Computed values

- orthorhombic hafnium platinum silicide (HfPtSi2) (space group Pmmm): SCAN density of states within about 0.2 eV of the Fermi energy 0.478 states/eV per atom, average vF 6.036 10⁵ m/s
- PtCu (space group C2): PET-OMat-S (machine-learned potential) ΔHf -0.11 eV atom⁻¹
- Ag3Cu3Sn2 (space group Pmm2), +1% biaxial strain in the (001) plane: PBEsol density of states within about 0.2 eV of the Fermi energy 0.266 states/eV per atom, half-trace of the in-plane stress tensor (compression negative) 1.011 GPa
- rhombohedral silver lanthanum oxide (AgLaO2) (space group R-3m), cell parameters taken from KLaO2: HSE06@PBE calculated min. direct gap 3.420 eV
- orthorhombic barium zirconium titanium oxide (Ba3ZrTi2O9) (space group Pmm2): r2SCAN (remark: doubtful) directionally averaged hole effective mass (harmonic mean) 1.331 m_0
- Mg8S4Se3Te (space group P3m1), +0.75% biaxial strain in the (0001) plane: HSE06@PBE calculated min. direct gap 2.056 eV
- monoclinic cobalt titanium zirconium silicide (Co4TiZrSi4) (space group C2/m): PBE density of states within about 0.2 eV of the Fermi energy 0.510 states/eV per atom
- trigonal hafnium titanium sulfide (HfTiS4) (space group P-3m1), (0001) in-plane biaxial strain of +2%: LDA (remark: without LO-TO splitting) highest phonon wavenumber at q = 0 (without LO–TO splitting) 344 cm^-1
- hexagonal tungsten molybdenum nitride (WMo3N4) (space group P6_3mc), external pressure of 2.5 GPa: r²SCAN+SOC density of states within about 0.4 eV of the Fermi energy 0.368 states/eV per atom
- LiAgH2O2 (space group Pma2): PBEsol (remark: doubtful) directionally averaged hole effective mass (harmonic mean) 1.373 m_0
- monoclinic aluminum gallium phosphide (AlGa2P3) (space group Cc): LDA (remark: without LO-TO splitting) highest phonon wavenumber at q = 0 (without LO–TO splitting) 444 cm^-1
- BaTiO3 (space group C2221): PBE me* 0.84 m_0; vs observed: BaTiO3 (P4mm): electron mass = 6.5 m_e
- Ruddlesden–Popper Sr3Ti2O7 (space group I4/mmm): PBE directionally averaged hole effective mass (harmonic mean) 1.434 m_0
- ilmenite-type MgTiO3: PET-OMat-S (machine-learned potential) incompressibility 159 GPa; vs observed: bulk modulus = 161 GPa (single crystal, high-pressure single-crystal X-ray diffraction)
- hexagonal ZrSiO4 (space group P-6m2): r2SCAN calculated energy band gap 5.40 eV; vs observed: ZrSiO4 (phase not stated): band gap = 6.5 eV
- monoclinic Ge4Si5C5 (space group Cm): PBE ΔHf 0.47 eV atom⁻¹